DFT results

When CoNi₂Ga₆ (space group P3̄m1, trigonal) is calculated with MACE-MPA-0 (machine-learned potential) (remark: without LO-TO splitting), the ω_max(Γ) is 209 1/cm. When CuGaOS (space group P2₁/c, monoclinic) is calculated with SevenNet-0 (machine-learned potential) (remark: doubtful: it relaxed to a cell whose proportions differ from the given one's by over 8%; without LO-TO splitting), the ω_max(Γ) is 685 1/cm. When TaIr₄Al₅ (space group P4/mmm, tetragonal) is calculated with PBEsol (remark: without LO-TO splitting), the ω_max(Γ) is 444 1/cm. We ran PET-MAD-S 1.6 (machine-learned potential) on ScHfCu (space group I4mm) (remark: without LO-TO splitting) and found that its ω_max(Γ) is 202 1/cm. In experiments on MgTiO3 (R-3), the highest zone-centre phonon is 714 cm⁻¹ (powder, 293 K, Raman spectroscopy). When lithium niobate-type MgTiO₃ is calculated with MACE-MPA-0+D3(BJ) (machine-learned potential) (remark: without LO-TO splitting), the ω_max(Γ) is 802 1/cm. We ran MACE-MPA-0 (machine-learned potential) on CaLa₂O₂ (space group I4/mmm, tetragonal) (remark: doubtful: it relaxed to a cell whose proportions differ from the given one's by over 8%; without LO-TO splitting) and found that its ω_max(Γ) is 348 1/cm. When La₂Au₂Ga (space group P4/mbm, tetragonal) is calculated with PBEsol (remark: without LO-TO splitting), the ω_max(Γ) is 147 1/cm. We ran PBEsol on CdHg₄SSe₄ (space group I4̄m2, tetragonal) (remark: without LO-TO splitting) and found that its ω_max(Γ) is 232 1/cm. We ran PET-OMat-S (machine-learned potential) on MgIn₂As₂ (space group P6₃/mmc, hexagonal) (remark: without LO-TO splitting) and found that its ω_max(Γ) is 208 1/cm. When PtTeSe₄ (space group C2/m, monoclinic) is calculated with rVV10 (remark: without LO-TO splitting), the ω_max(Γ) is 186 1/cm. When Zr3Zn4In2 (space group C2/m) is calculated with PET-OMat-S (machine-learned potential) (remark: without LO-TO splitting), the ω_max(Γ) is 222 1/cm. When Ni₅Si₂ (space group Cccm, orthorhombic) is calculated with PBEsol (remark: without LO-TO splitting), the ω_max(Γ) is 421 1/cm. When Ti₄PdS₈ (space group I4̄m2, tetragonal) is calculated with PBEsol (remark: without LO-TO splitting), the ω_max(Γ) is 434 1/cm. We ran PBEsol on PdNiCuIn₂ (space group P3m1, trigonal) (remark: without LO-TO splitting) and found that its ω_max(Γ) is 246 1/cm. When Co₂PtSi₂ (space group P4/mbm, tetragonal) is calculated with MACE-MPA-0 (machine-learned potential) (remark: without LO-TO splitting), the ω_max(Γ) is 391 1/cm. When Bi2SO6 (space group C2/c) is calculated with PBEsol (remark: without LO-TO splitting), the ω_max(Γ) is 1096 1/cm. We ran MACE-MPA-0 (machine-learned potential) on HfTi₃Cu₂ (space group P4mm, tetragonal) (remark: without LO-TO splitting) and found that its ω_max(Γ) is 273 1/cm. We ran PBEsol on V₂MoAu (space group P4/nmm, tetragonal) (remark: without LO-TO splitting) and found that its ω_max(Γ) is 296 1/cm. When BaAg2Al (space group R-3m) is calculated with MACE-MPA-0 (machine-learned potential) (remark: without LO-TO splitting), the ω_max(Γ) is 221 1/cm. When Y₂IrNi (space group P2₁/m, monoclinic) is calculated with PET-OMat-S (machine-learned potential) (remark: without LO-TO splitting), the ω_max(Γ) is 187 1/cm. When Ta₂RuFe₃ (space group P6₃/mmc, hexagonal) is calculated with MACE-MPA-0 (machine-learned potential) (remark: without LO-TO splitting), the ω_max(Γ) is 255 1/cm. We ran rigid-ion Morse (force field) on ZnSi2O5 (space group Cmcm) (remark: doubtful: it relaxed to a cell whose proportions differ from the given one's by over 8%; without LO-TO splitting) and found that its ω_max(Γ) is 939 1/cm. We ran SevenNet-l3i5 (machine-learned potential) on AuAsTe (space group Pnma, orthorhombic) (remark: without LO-TO splitting) and found that its ω_max(Γ) is 203 1/cm. We ran PBEsol on ScHfCoZn (space group P4mm, tetragonal) (remark: without LO-TO splitting) and found that its ω_max(Γ) is 243 1/cm. We ran PBEsol on MgSc2Se (space group R-3m) (remark: without LO-TO splitting) and found that its ω_max(Γ) is 278 1/cm. When TiP₂O₆F₂ (space group P3̄m1, trigonal) is calculated with SevenNet-l3i5+D3(BJ) (machine-learned potential) (remark: without LO-TO splitting), the ω_max(Γ) is 1124 1/cm. We ran SevenNet-0 (machine-learned potential) on TaIr₃ (space group R3̄m, rhombohedral) (remark: without LO-TO splitting) and found that its ω_max(Γ) is 160 1/cm. We ran PET-OMAD-S (machine-learned potential) on NbW₃ (space group Fm3̄m, cubic) (remark: without LO-TO splitting) and found that its ω_max(Γ) is 232 1/cm. We ran MACE-MPA-0 (machine-learned potential) on LaYSbO₂ (space group I4mm, tetragonal) (remark: without LO-TO splitting) and found that its ω_max(Γ) is 473 1/cm. We ran PET-OMAD-S (machine-learned potential) on W₂B₃ (space group Imm2, orthorhombic) (remark: without LO-TO splitting) and found that its ω_max(Γ) is 818 1/cm. When Rh₂NiAl (space group Fm3̄m, cubic) is calculated with PET-OMat-S (machine-learned potential) (remark: without LO-TO splitting), the ω_max(Γ) is 299 1/cm. When MgCdZnTe₃ (space group Cm, monoclinic) is calculated with PBEsol (remark: without LO-TO splitting), the ω_max(Γ) is 254 1/cm.